Calculated properties

formula  symmetry  case  method  result
CoSe  R3m, rhombohedral  -  PBEsol  magnetic moment 0.00 μB per atom
chernovite-(Y) (YAsO<sub>4</sub>)  -  -  r²SCAN  surface energy weighted by Wulff facet area fractions 0.87 J/m²; Wulff area fraction of the main facet family 63 %; flatness of the minimum-surface-energy crystal shape 1; elongation of the Wulff polyhedron 1.72; ECS sphericity 0.84; E<sub>f</sub> of a 5 nm nanoparticle -2.521 eV/atom
CsLiBa<sub>2</sub>La<sub>4</sub>NF<sub>15</sub>  Cmmm, orthorhombic  -  r2SCAN+rVV10  ΔE<sub>f</sub> -3.99 eV/atom
Ca<sub>2</sub>Al<sub>2</sub>O<sub>5</sub>  Ima2, orthorhombic  -  r²SCAN  rigidity modulus 86 GPa; Young modulus 217 GPa
Cu2Mo4O13  P-1  no spin  r²SCAN  ΔE<sub>f</sub> -1.81 eV/atom
Ti<sub>5</sub>Re<sub>3</sub>Ru  I4mm, tetragonal  -  r²SCAN  mean atomic volume 15.2 Å³ per atom
ScTi<sub>2</sub>O  P4/nmm, tetragonal  (001) facet  r²SCAN  work function Φ 1.55 eV
Cs<sub>3</sub>CaH<sub>5</sub>  Immm, orthorhombic  (001) facet  r2SCAN+rVV10  surface formation energy 0.33 J/m²
Li<sub>8</sub>Cd<sub>4</sub>InSn<sub>2</sub>SbTe<sub>16</sub>  P-4, tetragonal  -  r2SCAN+rVV10  incompressibility 26 GPa
Mg<sub>7</sub>RuMo<sub>16</sub>O<sub>56</sub>  P1, triclinic  -  HSE06  calculated energy gap 2.51 eV
GeMoO<sub>5</sub>  P4/n, tetragonal  -  r2SCAN+U  incompressibility 42 GPa
AgPbBiO<sub>2</sub>Te  P4/nmm, tetragonal  -  HSE06  calculated energy gap 0.79 eV
RbFe<sub>12</sub>Co<sub>14</sub>Ga<sub>4</sub>  Cmcm, orthorhombic  -  r²SCAN  mean atomic volume 13.5 Å³ per atom
ZnAl<sub>2</sub>As<sub>2</sub>Te  C222<sub>1</sub>, orthorhombic  (011) facet  r²SCAN  surface formation energy 0.65 J/m²
Zn<sub>2</sub>Be<sub>3</sub>Te<sub>5</sub>  Cmc2<sub>1</sub>, orthorhombic  -  r²SCAN  calculated energy gap 2.17 eV
LuSeI  Pmmn, orthorhombic  (001) facet  r²SCAN  ionization potential 6.43 eV
Cd<sub>2</sub>Be<sub>3</sub>Se<sub>4</sub>S  P1, triclinic  -  HSE06  calculated E<sub>gap</sub> with SO coupling 3.16 eV
PbCdTeO6  P321  -  r²SCAN  calculated energy gap 0.75 eV
CaMg<sub>2</sub>F<sub>6</sub>  P-31m, trigonal  -  r²SCAN  rigidity modulus 40 GPa; Young modulus 103 GPa
GaVO<sub>4</sub>  I-4, tetragonal  -  HSE06  calculated E<sub>g</sub> (direct) 5.25 eV; calculated E<sub>gap</sub> with SO coupling 4.98 eV
Ni<sub>2</sub>SiP<sub>3</sub>  R-3, rhombohedral  -  LDA  mean atomic volume 13.1 Å³ per atom
LiTlZn<sub>2</sub>O<sub>4</sub>  Pmn2<sub>1</sub>, orthorhombic  -  r2SCAN+rVV10  ΔE<sub>f</sub> -1.48 eV/atom
9R-BaRuO<sub>3</sub>  -  pH: 7  a Pourbaix diagram (r2SCAN, with tabulated energies of ions and oxides)  Pourbaix decomposition energy at pH 7 and 1.23 V 0.26 eV/atom; atomic fraction lost to dissolution or gas evolution at pH 7 and 1.23 V (excluding O and H) 50 %; PBR based on oxygen-containing solid products (pH 7, 1.23 V) 0.5
Ni<sub>7</sub>CoNSe<sub>15</sub>  Cm, monoclinic  -  r²SCAN  rigidity modulus 47 GPa; Young modulus 117 GPa